Computed values

1. Ga3AlAs4 [P21]: HSE06 hybrid DFT computed widest gap in the density of states around E$_{F}$ 0.279 eV, computed E$_{gap}$ (HOMO-LUMO) 0.279 eV [measured: Ga0.75Al0.25As (alloy, F-43m): band gap 1.81 eV (film, 300 K, direct, reflectivity)]
2. monoclinic SnZrGe$_{2}$O$_{7}$ [C2], neutral $\mathrm{V_{O}}$ center (site 3 of 4), calculated in a cell of 33 atoms: r2SCAN+D3(BJ) computed widest gap in the density of states around E$_{F}$ 2.885 eV, computed E$_{gap}$ (HOMO-LUMO) 2.885 eV
3. K2CrOF5 [Cmcm]: HSE06 hybrid DFT computed widest gap in the density of states around E$_{F}$ 4.111 eV, computed E$_{gap}$ (HOMO-LUMO) 4.111 eV, largest local spin magnetic moment μ$_{spin}$ 0.991 Bohr magnetons
4. vacancy-ordered double perovskite Cs$_{2}$TeCl$_{6}$, neutral $\mathrm{V_{Cl}}$ center, calculated in a cell of 36 atoms: PBE0@PBE computed widest gap in the density of states around E$_{F}$ 2.276 eV, computed E$_{gap}$ (HOMO-LUMO) 2.276 eV, net magnetic moment of the simulation cell (spin only) 0.999 Bohr magnetons, largest local spin magnetic moment μ$_{spin}$ 0.288 Bohr magnetons [measured: undoped Cs2TeCl6 (Fm-3m): optical gap 3.15 eV (powder, 300 K, UV-vis absorption)]
5. orthorhombic Ta$_{2}$O$_{5}$ [Cmmm]: DD-r2SCANH computed widest gap in the density of states around E$_{F}$ 4.085 eV, computed E$_{gap}$ (HOMO-LUMO) 4.085 eV [measured: Ta2O5 (phase not stated): band gap 4.0 eV (n-type)]
6. monoclinic Ag$_{2}$Al$_{2}$S$_{3}$Te [C2], $\mathrm{Se_{S}}$ center (site 2 of 2), with 16.7% selenium: TPSS computed widest gap in the density of states around E$_{F}$ 1.597 eV, computed E$_{gap}$ (HOMO-LUMO) 1.597 eV
7. hexagonal Bi$_{2}$Ge$_{3}$O$_{9}$ [P6$_{3}$/m]: mTASK computed widest gap in the density of states around E$_{F}$ 5.172 eV, computed E$_{gap}$ (HOMO-LUMO) 5.172 eV
8. FePO4 [C2221]: SCAN (remark: not the ground state) computed widest gap in the density of states around E$_{F}$ 2.208 eV, computed E$_{gap}$ (HOMO-LUMO) 2.208 eV
9. Hf$_{2}$SSe$_{3}$, $\mathrm{As_{S}}$ center in a sheet, with 12.5% arsenic: DFT (PBEsol) computed widest gap in the density of states around E$_{F}$ 0.422 eV, computed E$_{gap}$ (HOMO-LUMO) 0.000 eV
10. rhombohedral FeAlF$_{6}$ [R$\bar{3}$], neutral $\mathrm{Fe_{Al}}$ center, calculated in a cell of 32 atoms: PBE0 computed widest gap in the density of states around E$_{F}$ 5.082 eV, computed E$_{gap}$ (HOMO-LUMO) 5.082 eV, net magnetic moment of the simulation cell (spin only) 25 Bohr magnetons, largest local spin magnetic moment μ$_{spin}$ 4.306 Bohr magnetons
11. rhombohedral Al$_{5}$As$_{3}$Sb$_{2}$ [R3m]: HSE06 hybrid DFT computed widest gap in the density of states around E$_{F}$ 1.331 eV, computed E$_{gap}$ (HOMO-LUMO) 1.331 eV
12. orthorhombic AgCu$_{2}$PS$_{4}$ [Pmn2$_{1}$], $\mathrm{Pd_{Cu}}$ center, with 25% palladium: HLE17 computed widest gap in the density of states around E$_{F}$ 1.133 eV, computed E$_{gap}$ (HOMO-LUMO) 0.328 eV